First-principles data

r2SCAN meta-GGA gives orthorhombic AsIn3NP (Imm2) an atomic volume of 22.7 Å3/atom.

DFT (PBEsol) predicts that tetragonal Cu2Nb3 (I4/mmm) (remark: doubtful: it relaxed to a cell whose proportions differ from the given one's by over 8%) has an atomic volume of 15.3 Å3/atom.

HISS gives tetragonal F4FeLi (I-4) an atomic volume of 25.1 Å3/atom.

DFT (PBEsol) predicts that rhombohedral BrRbSe3 (R3m) has an atomic volume of 34.2 Å3/atom.

DFT (PBEsol) gives Nb2Ni4Al3Ge3 (I4/mmm) (at 5 GPa) an atomic volume of 12.9 Å3/atom.

MACE-MPA-0 (machine-learned potential) gives tetragonal Cu8Mn (I4/mmm) (remark: not the ground state) an atomic volume of 12.3 Å3/atom.

HSE06 hybrid DFT gives YNiAuZn (R3m) (+1.5% biaxial strain in the (0001) plane) an atomic volume of 18.7 Å3/atom.

WC gives Tl2SiCl6 (Fm-3m) an atomic volume of 24.4 Å3/atom.

DFT (PBEsol) predicts that tetragonal Cl2F2KMn (P4/mmm) has an atomic volume of 19.7 Å3/atom.

HSE06 hybrid DFT gives orthorhombic B4MoSi (Immm) an atomic volume of 8.6 Å3/atom.

vdW-DF2 predicts that hexagonal N2VW (P-6) has an atomic volume of 10.1 Å3/atom.

As measured, Co2SnZr (Fm-3m) has a volume of 15.13 Å³/atom (diffraction). DFT (PBEsol) predicts that tetragonal Co2SnZr (I4/mmm) has an atomic volume of 14.9 Å3/atom.